Calculated properties

Measurements on BN (P-6m2) find an optical gap of 5.83 eV (film, 1 layer, UV-vis absorption). When a sheet of BN (P-6m2) (1 layer) is calculated with HSE06, the theoretical energy band gap is 5.62 eV.

We ran BLYP on the C40 vanadium disilicide(0001) surface (P6₄22) (6.3 Å thick) (remark: doubtful: it includes the strain energy of another functional's geometry) and found that its surface energy σ is 1.45 J/m2.

We ran PBE on S_N (site 3 of 3) in GaAl₅N₃P₃ (Cm) (1/9 substitution) (remark: doubtful) and found that its net magnetic moment of the simulation cell (spin only) is 0.000 μB and its largest local magnetic moment (spin contribution) is 0.000 μB.

When neutral Sᵢ in ordered MoS₀.₅Se₁.₅ (P3m1) (24-site supercell, all Δμ = 0 relative to the elemental phases) is calculated with MS2 (remark: doubtful: it includes the strain energy of another functional's geometry), the defect formation enthalpy ΔHf is 2.51 eV.

When neutral Moᵢ in potassium aluminium molybdate (P3̄m1) (supercell size: 36 atoms) is calculated with r2SCAN, the theoretical largest Eg near the Fermi energy is 1.837 eV and the theoretical HOMO-LUMO gap is 0.469 eV.

In the lab, AuCu3 (Pm-3m) shows a bulk modulus of 152 GPa. When AuCu3 (P-6m2) is calculated with PBEsol, the bulk elastic modulus is 163 GPa.

We ran vdW-DF-cx on VFePd₃Ni₃ (P4̄m2) and found that its density of states N(E) averaged over approximately EF ± 0.4 eV is 0.985 states/eV per atom, its spin polarization ratio near the Fermi energy is -14.20 % and its largest local magnetic moment (spin contribution) is 3.055 μB.

When O_N (next to 3 Ge) in ordered Sn₁.₅Ge₁.₅N₄ (R3) (1/16 substitution) is calculated with PBEsol, the unit cell dimension a is 10.16 Å, the lattice constant c is 6.256 Å, the mean dopant-site bond length (CN = 3) is 2.045 Å and the volume change per atom is 2.224 %.

We ran PBEsol on the Pb₄SnSe₄Te(112̄0) surface (R3m) (6.5 Å thick) and found that its ⟨dNN⟩ is 2.772 Å, its slab thickness between the outermost nuclei is 4.445 Å and its minimum atomic pair distance r_min is 2.554 Å.

We ran PET-OMat-S (machine-learned potential) on the YAl₂N₃(110) surface (Cmc2₁) (15.0 Å thick) and found that its surface energy σ is 1.54 J/m2.

Experiment gives Bi2O2Se (I4/mmm) an ionisation energy of 5.1 eV (n-type, valence band level). When the bismuth oxyselenide(101) surface (I4/mmm) (7.4 Å thick) is calculated with HSE06@PBE, the valence band maximum below the vacuum level is 5.30 eV.

When a (110) film of NaLaO2 (about 8 Å thick, with Dy for the outermost La) is calculated with r2SCAN, the E_vac − E_CBM is 1.75 eV.

We ran LDA on a neutral O vacancy (site 1 of 6) in MgCdZn4O6 (P3m1) (36-atom cell, from the pure elements) and found that its defect formation enthalpy ΔHf is 2.04 eV.

We ran r2SCAN on Rh_Cu in L12 Cu₃Pt (1/24 substitution) and found that its density of states N(E) averaged over approximately EF ± 0.4 eV is 0.469 states/eV per atom.

When Ga substituting for Si (4-fold site) in γ-Si3N4 (Fd-3m) (1 in 12) is calculated with PBE+D3(BJ) (remark: doubtful: it includes the strain energy of another functional's geometry), the energy of substitution is 3.43 eV.

We ran r2SCAN on Sn_P in Na₄HgP₂ (R3̄m) (1/8 substitution) and found that its energy of substitution is 1.66 eV.